Within vdW-DF3-opt2, 3R-NbSe$_{2}$ is found to have a cell volume per atom of 21.8 A^3/atom. Experimentally, it has a volume of 21.62 Å³/atom (diffraction).

LaBiRuAlO$_{6}$ (R3) (P = 6 GPa) was studied in r²SCAN+D3(BJ), where its cell volume per atom equals 11.2 A^3/atom.

Cs2LiInCl6 (P-3m1) (+0.75% uniaxial strain along [1-100]) was studied in DFT-HSE06, where its calculated E$_{g}$ (direct) equals 5.096 eV, its strain-induced change in total energy equals 0.105 meV atom⁻¹ and its uniaxial stress (tension positive) equals 0.139 GPa.

Ca$_{2}$Sn$_{3}$O$_{8}$ (C2/m) (-1% [010] uniaxial strain) was studied in DFT-r2SCAN, where its maximum distance from Sn to its first-shell neighbors equals 2.151 angstrom and its mean transverse strain ε$_{trans}$ equals 0.306 %.

CoRuAu$_{2}$ (I-4m2) (in the unit cell of RuRhAu$_{2}$) was studied in OFR2, where its magnetization M equals 0.95 μ_B/atom.

Hf3AgGa2 (P4/mmm) was studied in rev-vdW-DF2 (remark: doubtful: it includes the strain energy of another functional's geometry), where its formation energy from the elements equals -0.29 eV/atom.

Within optB86b-vdW, Ag$_{2}$AlGaS$_{2}$Te$_{2}$ (P1) is found to have a cell volume per atom of 25.6 A^3/atom.

Li3NbO4 (I4/mmm) (at 3 GPa) was studied in DFT-PBEsol, where its lowest Γ-point phonon frequency excluding acoustic modes (imaginary reported as negative) equals -68.84 cm⁻¹.

Si$_{2}$CGe (Pmn2$_{1}$) was studied in DFT-r2SCAN, where its maximum distance from Si to its first-shell neighbors equals 2.010 angstrom.

Within DFT-PBEsol, Cs$_{2}$TeCl$_{4}$I$_{2}$ (I4/m) is found to have an average electron effective mass of 0.36 m₀.

fluorite-type PtSn$_{2}$ (-1% equibiaxial strain in (111)) was studied in OFR2, where its density of states N(E) averaged over approximately E$_{F}$ ± 0.2 eV equals 0.336 states/eV per atom, its ⟨v$_{F}$⟩ equals 8.699 10⁵ m/s, its strain-induced change in total energy equals 1.715 meV atom⁻¹ and its mean in-plane stress (negative in compression) equals -0.981 GPa.

Mg$_{3}$SSe$_{2}$ (Immm) was studied in DFT-r2SCAN, where its cell volume per atom equals 19.5 A^3/atom.

InGaAlAs$_{3}$ (Cc) was studied in DFT (LDA), where its formation energy from the elements equals -0.34 eV/atom.

NiIn$_{2}$ (I4/mcm) (in the unit cell of IrIn$_{2}$) was studied in PET-OMat-S (machine-learned potential) (remark: without LO-TO splitting), where its maximum zone-center phonon frequency (no LO-TO splitting) equals 159 cm⁻¹.

HfTi$_{2}$CuAu$_{2}$Al$_{3}$ (Amm2) was studied in DFT-r2SCAN (remark: doubtful: the average over energy may be far from the value at the Fermi level itself, and can even change the other way), where its density of states N(E) averaged over approximately E$_{F}$ ± 0.2 eV equals 0.544 states/eV per atom.

CdHgSeTe (P3m1) was studied in PET-OMat-S (machine-learned potential) (remark: without LO-TO splitting), where its maximum zone-center phonon frequency (no LO-TO splitting) equals 159 cm⁻¹.